We ran r²SCAN+rVV10 on BaO (P4/nmm) (on the lattice of PbO) and found that its lowest Γ-point phonon frequency excluding acoustic modes (imaginary reported as negative) is 120.8 cm⁻¹.
When ordered Si0.5Ge0.5 (No. 187) is calculated with r²SCAN, the average volume per atom is 21.3 Å³/atom.
When titanium orthosilicate (No. 113) is calculated with SevenNet-0 (machine-learned potential), the B0 is 244 GPa.
We ran r²SCAN on ordered In0.625Ga0.375P0.375Sb0.625 (No. 6) (-1.2% biaxial strain in the (100) plane) and found that its unit cell dimension a is 7.600 Å, its b is 4.293 Å, its cell length c is 14.27 Å, its mass density is 5.368 g/cm³, its average nearest-neighbor distance ⟨dNN⟩ is 2.562 Å and its shortest In–X distance (X in the first shell) is 2.557 Å.
When MnSrSb2 (No. 119) (at 8 GPa) is calculated with PBEsol, the largest local magnetic moment (spin contribution) is 3.276 Bohr magnetons. In experiments on MnSrSb2 (orthorhombic Pnma) at ambient pressure, the ordered moment is 3.8 μB (for Mn, neutron diffraction).
We ran PET-OMat-S (machine-learned potential) on Ba2AlVO6 (Pmm2) and found that its lowest Γ-point phonon frequency excluding acoustic modes (imaginary reported as negative) is -310.1 cm⁻¹.
We ran PBE+D3(BJ) on ordered W0.75Mo0.25Te2 (No. 6) and found that its E_f is -0.14 eV atom⁻¹.
When ordered In0.5Al0.5Sb (No. 160) is calculated with PBEsol, the average volume per atom is 31.7 Å³/atom.